Calculated properties

## Fe1 Pd1 [#166], cobalt substituting for iron, substituted fraction x = 1/16
DFT-PBE results
electronic density of states near the Fermi level (within about 0.4 eV): 0.959 states/eV per atom
spin polarization near E_F: -66.41 %
total magnetic moment per cell: 50.67 Bohr magnetons
max. atomic spin moment m_s: 2.990 Bohr magnetons

## beta-TaNO, (001) surface plane, 5.2-Å-thick slab
SevenNet-0 (machine-learned potential) results
surface energy: 1.2 J m⁻²

## SnSi5 [P3m1], (11-20) surface, 8.0 Å film, hydrogen-capped
DFT (LDA) results
EA: 3.6 eV

## SrAlGe [P-6m2]
DFT-PBEsol results
volume: 25 Å³ per atom

## Cs1 O8 Rb2 Ta1 [#121]
DFT (r2SCAN) results
electron band mass: 1.26 mₑ

## Cs2Al2As2O7 [C2]
BLYP results
calculated largest spacing between adjacent energy levels near the Fermi level: 3.771 eV
calculated occupied-unoccupied gap: 3.771 eV

## orthorhombic MgGeN2 [Pna21]
SevenNet-0 (machine-learned potential) results
volume: 12 Å³ per atom

## thenardite (Na2SO4) [#70], (010) surface plane, 4.9-Å-thick slab
DFT-PBEsol results
EA: 1.8 eV

## Al1 Cu1 Mn2 [#47]
DFT-PBEsol results
electronic density of states near the Fermi level (within about 0.2 eV): 0.815 states/eV per atom
Fermi-surface average of v_F: 3.126 10⁵ m/s
spin polarization near E_F: -33.21 %
max. atomic spin moment m_s: 2.629 Bohr magnetons

## As1 Li1 Se2 [#12], (110) surface plane, 5.4-Å-thick slab
HSE06@PBE results
calculated smallest direct gap: 0.652 eV
lab value: bulk As1 Li1 Se2 (Cc): optical gap 1.06 eV (at an unstated temperature)

## Ge2 Hf1 O8 Ti1 [#119]
HSEsol results
calculated E_g: 4.4 eV

## LiInSnO4 [Pmc21]
PBE0 results
calculated largest spacing between adjacent energy levels near the Fermi level: 4.145 eV
calculated occupied-unoccupied gap: 4.145 eV

## Ge2 S5 Sb2 [#8]
MACE-MPA-0 (machine-learned potential) results
E_f: -0.2 eV/atom

## L21 NbRu2Al
DFT-PBE results
electronic density of states near the Fermi level (within about 0.2 eV): 0.075 states/eV per atom

## Ag1 Cd1, (11-20)-oriented film, ca. 8 Å thick
DFT-PBE results
work function: 4.1 eV

## Mg1 O1, (001) surface plane, 6.4-Å-thick slab
PBE+D3 results
valence band maximum below the vacuum level: 5.2 eV
lab value: Mg1 O1 (Fm-3m): ionisation energy 6.7 eV (MIES)